Simulation summary

r2SCANh run on KGaTe2 (I-42d) finished: formation energy = -0.84 eV per atom
r2SCAN+rVV10 run on Cs2Ag2HgZnAs2 (C2/m) finished: formation energy = -0.32 eV per atom
r2SCAN+rVV10 run on Fe2Nb (I4/mmm) finished: formation energy = 0.03 eV per atom [experiment: Fe2Nb (C14 Laves (MgZn2 type), P63/mmc): formation enthalpy = -40.8 kJ/mol (drop solution calorimetry)]
DFT (r2SCAN) run on BFeMn (P4/mbm) finished: formation energy = -0.23 eV per atom
DFT (r2SCAN) run on Co6LaSi6 (C2/m) finished: formation energy = -0.27 eV per atom
r2SCAN+U run on Ca4NiO5 (Pmn21) finished: formation energy = -2.83 eV per atom
r2SCAN+rVV10 run on Co4NbSn2Zr (P4/mmm) finished: formation energy = -0.31 eV per atom
r2SCAN+rVV10 run on Bi5Ru3 (P-1) finished: formation energy = 0.05 eV per atom
r2SCAN+rVV10 run on Sc2Au3P4 (P1) finished: formation energy = -0.72 eV per atom
DFT (r2SCAN) run on Ca2Ge2O8 (P1) finished: formation energy = -2.04 eV per atom
DFT (r2SCAN) run on CaMoSrTe4 (Cmme) finished: formation energy = -1.08 eV per atom
r2SCAN+rVV10 run on Cu4O4STe (P1) finished: formation energy = -0.73 eV per atom
r2SCAN+D4 run on O2Te (I-42d) finished: formation energy = -1.02 eV per atom [experiment: O2Te (P41212): formation enthalpy = -77.69 kcal/mol (298 K)]
r2SCAN+rVV10 run on F8TaY (P422) finished: formation energy = -3.89 eV per atom
DFT (r2SCAN) run on Ag2OF (P-6m2) finished: formation energy = -0.54 eV per atom
r2SCAN+rVV10 run on NiSbSi2 (C2/m) finished: formation energy = -0.23 eV per atom